Computed values

Crystal, Symmetry, System, expt., Functional, Result
ordered Hf₀.₅Zr₀.₅S₂, -, 2D sheet, -, DFT (r2SCAN), a 3.665 angstrom; b lattice parameter 6.348 angstrom; geometric thickness (center to center of the outermost atoms) 2.872 angstrom
TiTa₃NbC₅, "Imm2, #44", -, -, DFT (PBE), a 3.155 angstrom; b lattice parameter 4.444 angstrom; c 15.76 angstrom; volumetric mass density 11.18 g/cm^3; mean nearest-neighbour distance 2.213 angstrom; shortest interatomic distance 2.197 angstrom
keatite (silicon(IV) oxide), -, -, "a = 7.464, c = 8.62 Å; SiO2 (phase not stated): density = 2.65 g/cm³ (crystalline)", DFT (PBEsol), a 7.510 angstrom; c 9.100 angstrom; volumetric mass density 2.333 g/cm^3; mean nearest-neighbour distance 1.611 angstrom; shortest interatomic distance 1.608 angstrom
AgAl5, P2/m, "B substituting for Al (next to 1 Ag and 11 Al), 1 in 30", -, DFT-LDA, a 4.812 angstrom; b lattice parameter 2.891 angstrom; c 6.794 angstrom; average distance from the impurity site to the 12 nearest atoms 2.785 angstrom; per-atom volume change ΔV/V0 -0.705 %
NbW₃Se₈, "P-6m2, #187", -, -, r2SCAN+rVV10, a 3.339 angstrom; c 26.13 angstrom
WCoSi₄, "P4/mmm, #123", "nickel-for-cobalt substitution (Ni_Co), on 1 of 4 sublattice sites", -, DFT (PBEsol), a 3.533 angstrom; c 6.701 angstrom; average distance from the impurity site to the 8 nearest atoms 2.310 angstrom; per-atom volume change ΔV/V0 0.351 %
ordered PbHf₀.₅Zr₀.₅O₃, "R3m, #160", -, -, DFT (PBEsol), a 5.849 angstrom; c 14.54 angstrom
ordered Hf₀.₂₅Ti₀.₇₅Si₂, "C2, #5", "germanium-for-silicon substitution (Ge_Si) (next to 2 Hf, 6 Si and 4 Ti), on 1 of 24 sublattice sites", -, DFT (PBEsol), a 3.559 angstrom; b lattice parameter 13.67 angstrom; c 7.162 angstrom; average distance from the impurity site to the 12 nearest atoms 2.795 angstrom; per-atom volume change ΔV/V0 0.486 %
WMoSi4, C2/m, -, -, DFT (PBEsol), a 8.450 angstrom; b lattice parameter 3.198 angstrom; c 6.396 angstrom; volumetric mass density 8.140 g/cm^3; mean nearest-neighbour distance 2.592 angstrom; cell angle beta (conventional cell) 112.2 degrees
TaNbRu₅Co, "Immm, #71", -, -, DFT (PBE), a 5.464 angstrom; b lattice parameter 5.466 angstrom; c 7.702 angstrom
ordered Sn₀.₂Si₀.₃Ge₀.₅, "Cm, #8", -, -, DFT (r2SCAN), a 7.054 angstrom; b lattice parameter 20.45 angstrom; c 4.075 angstrom
In4BAs2Sb3, Cm, -, -, DFT (PBEsol), a 7.446 angstrom; b lattice parameter 4.300 angstrom; c 18.03 angstrom